Calculated properties

mBEEF run on ordered ZrSiTe0.5Se0.5 (space group P4mm, tetragonal), -1% biaxial strain parallel to (110) (remark: doubtful: it relaxed to a cell whose proportions differ from the given one's by over 8%) finished: average volume per atom = 22.4 Å3/atom
MS1 run on hafnon (HfSiO4) finished: average volume per atom = 10.7 Å3/atom [experimental value: volume 10.73 Å³/atom (diffraction)]
DFT-HSE06 run on Zr2NbCo2 (space group Immm, orthorhombic), +3.6% biaxial strain parallel to (001) finished: average volume per atom = 17.3 Å3/atom
HSE12+SOC run on Nb5Mo (space group Cmmm, orthorhombic) finished: average volume per atom = 17.4 Å3/atom
DFT-r2SCAN run on ordered Ga0.75Al0.25P0.25As0.75 (space group Pmm2, orthorhombic), -3% biaxial strain parallel to (001) finished: average volume per atom = 21.4 Å3/atom
PET-OMat-S (machine-learned potential) run on YGa3N4 (space group R3m, rhombohedral) finished: average volume per atom = 13.3 Å3/atom
MACE-MPA-0 (machine-learned potential) run on AsInO3 (space group Pna21) finished: average volume per atom = 13.6 Å3/atom
DFT (LDA) run on MgCdZn2TeSe3 (space group Cm) finished: average volume per atom = 25.6 Å3/atom
DFT-PBEsol run on Al3PO7 (space group R3m, rhombohedral) finished: average volume per atom = 10.2 Å3/atom
SOGGA run on tetragonal Fe2B (space group I4/mcm), at 8 GPa finished: average volume per atom = 8.3 Å3/atom [experimental value: Fe2B (I4/mcm) at ambient pressure: volume 9.24 Å³/atom (diffraction)]
r2SCAN+D3(BJ) run on Bi2STeF2 (space group P3m1, trigonal) finished: average volume per atom = 24.0 Å3/atom
r2SCAN+SOC run on Rb2ThSnS4 (space group P2/m, monoclinic) finished: average volume per atom = 29.8 Å3/atom